At the PBEsol+SOC level, PrAuGe (space group P63mc, hexagonal) shows a DOS within ~0.2 eV of EF of 2.352 states/eV per atom, a highest spin moment of any atom of 1.907 μB and a highest atom-resolved orbital moment mL in absolute value of 1.731 μB.

At the r²SCAN level, Ba2AuO2F (space group R-3m, rhombohedral) shows a volume of 22 Å^3/atom.

According to PBEsol+U, CdMn2TiO6 (space group R3, rhombohedral) has a magnetic moment of 0.8 μ_B/atom.

At the mBEEF level, KRbI2O6 (space group Pm, monoclinic) shows a calculated Eg of 3.2 eV.

At the MACE-MPA-0 (machine-learned potential) level, SbAuNiSn (space group P3m1) shows a second-order elastic constant C44 of 34.65 GPa, a ν (Hill average) of 0.341, a longitudinal sound velocity vl (polycrystalline) of 3.605 km/s, a transverse elastic wave velocity in the polycrystal of 1.771 km/s and an elastic-constant Debye temperature TD of 215.7 K.

At the PET-OMAD-S+D3(BJ) (machine-learned potential) level, alpha-silver gallium oxide (space group R-3m, rhombohedral) ([11-20], [0001] shear strain component = +3%) (remark: without LO-TO splitting) shows a highest-frequency Γ mode without LO–TO splitting of 658 cm⁻¹. Measurements on unstrained AgGaO2 (3-layer polytype, R-3m) find a highest zone-centre phonon of 674 cm⁻¹ (powder, Raman).

According to PBEsol, NaInS2 (space group P-3m1) has a second-order elastic constant C13 of 20.28 GPa, a second-order elastic constant C33 of 89.24 GPa, a second-order elastic constant C44 of 19.26 GPa, a ν (Hill average) of 0.275, a longitudinal sound velocity vl (polycrystalline) of 4.637 km/s and a transverse elastic wave velocity in the polycrystal of 2.585 km/s.

According to HSE06, AlAs (space group P42/mnm) has a calculated Eg of 2.1 eV. When AlAs (phase not stated) is measured, the band gap is 2.23 eV (4 K, indirect).

At the HSE06 level, ScAuAg2 (space group P4mm, tetragonal) shows a volume of 19 Å^3/atom.

At the PET-MAD-S 1.6 (machine-learned potential) level, Zr6Ti4CuAg (space group I4/mmm, tetragonal) (remark: without LO-TO splitting) shows a highest-frequency Γ mode without LO–TO splitting of 209 cm⁻¹.

At the PBEsol level, Pb5CdSe3Te3 (space group P3m1, trigonal) shows a lowest zone-centre optic mode frequency (negative when imaginary) of 28.02 cm⁻¹.

According to rVV10, Re3Se4Te2 (space group P-3m1, trigonal) has a volume of 22 Å^3/atom.

At the AM05 level, BaYF5 (space group P4/mmm) (-0.75% biaxial strain in the (001) plane) shows a calculated Eg of 6.6 eV.

At the r²SCAN level, Cu2CrGaO4 (space group C2/m, monoclinic) shows a ΔHf of -1.6 eV atom⁻¹.

At the CHGNet 0.3.0 (machine-learned potential) level, In4N2PSb (space group P3m1, trigonal) ((0001) in-plane biaxial strain of -1%) (remark: doubtful: it relaxed to a cell whose proportions differ from the given one's by over 8%) shows a strain energy of 0.815 meV/atom and a ⟨σ∥⟩ (tension positive) of -0.615 GPa.

At the PET-OMAD-S (machine-learned potential) level, Ca6PtAg (space group Amm2) (+0.75% uniaxial strain along [010]) shows a strain energy of 0.130 meV/atom and a uniaxial tensile stress (negative in compression) of 0.186 GPa.

At the r²SCAN+D3(BJ)-ATM level, CaHgO2 (space group P63/mmc, hexagonal) shows a volume of 17 Å^3/atom.

According to HSE06, β-gallium(III) oxide (ε_[010] = +1%, uniaxial) has a calculated Eg of 4.2 eV. Measurements on unstrained Ga2O3 (monoclinic, C2/m) find a band gap of 4.9 eV.

At the HSE06 level, Ca2SiGeO6 (space group Fm-3m, cubic) shows a calculated Eg of 4.1 eV.

At the PET-MAD-S 1.6 (machine-learned potential) level, Na4BaBi2 (space group R-3m, rhombohedral) shows a second-order elastic constant C44 of 11.60 GPa, a ν (Hill average) of 0.207, a longitudinal sound velocity vl (polycrystalline) of 2.950 km/s, a transverse elastic wave velocity in the polycrystal of 1.794 km/s and an elastic-constant Debye temperature TD of 183.6 K.

According to Stillinger-Weber (force field), Zn2Hg2SeTe3 (space group P3m1, trigonal) (remark: without LO-TO splitting) has a highest-frequency Γ mode without LO–TO splitting of 272 cm⁻¹.

At the HISS+SOC level, In4Al3Sb4As3 (space group R3m, rhombohedral) (using the Ga4Al3Sb4As3 cell parameters) shows a calculated direct gap Eg,dir of 0.303 eV.

At the rVV10 level, Hf2PtS6 (space group P-3m1) (+2% uniaxial strain along [11-20]) shows a volume of 22 Å^3/atom.

At the PET-OMat-S (machine-learned potential) level, ScInSSe (space group R3m, rhombohedral) shows a ΔHf of -1.2 eV atom⁻¹.

According to PBEsol, ScAu4 (space group I4/m, tetragonal) has a lowest zone-centre optic mode frequency (negative when imaginary) of 78.06 cm⁻¹.

At the EAM (force field) level, WPt5 (space group P-62m, hexagonal) (ε_[1-100] = +1%, uniaxial) shows a strain energy of 0.703 meV/atom and a uniaxial tensile stress (negative in compression) of 1.396 GPa.

According to HISS, cotunnite hafnia has a lowest zone-centre optic mode frequency (negative when imaginary) of 84.11 cm⁻¹.

At the PBEsol level, zinc orthostannate (space group Cmmm, orthorhombic) shows a lowest zone-centre optic mode frequency (negative when imaginary) of 72.24 cm⁻¹.

According to LDA, trigonal barium disilicide (space group P-3m1, trigonal) (at p = 2 GPa) has a volume of 23 Å^3/atom. Experimentally, BaSi2 (P-3m1) at ambient pressure has a volume of 25.20 Å³/atom (diffraction).

At the r²SCAN level, ZnHgTi2O6 (space group R3, rhombohedral) (uniaxial ε_[0001] = +2.4%, ε⊥ = 0) shows a static εr of 31.

At the r²SCAN level, Tl2CdZnF6 (space group P4/mmm) (at 4 GPa) shows a lowest zone-centre optic mode frequency (negative when imaginary) of 11.31 cm⁻¹, a mean clamped-ion dielectric constant of 3.219, a long-wavelength index of refraction (isotropic average) of 1.794 and a linear birefringence (e-ray index minus o-ray index) of 0.004.

According to HSE06, NaBiHf2O6 (space group R3, rhombohedral) (ε_[11-20] = +2%, uniaxial) has a calculated direct gap Eg,dir of 4.493 eV.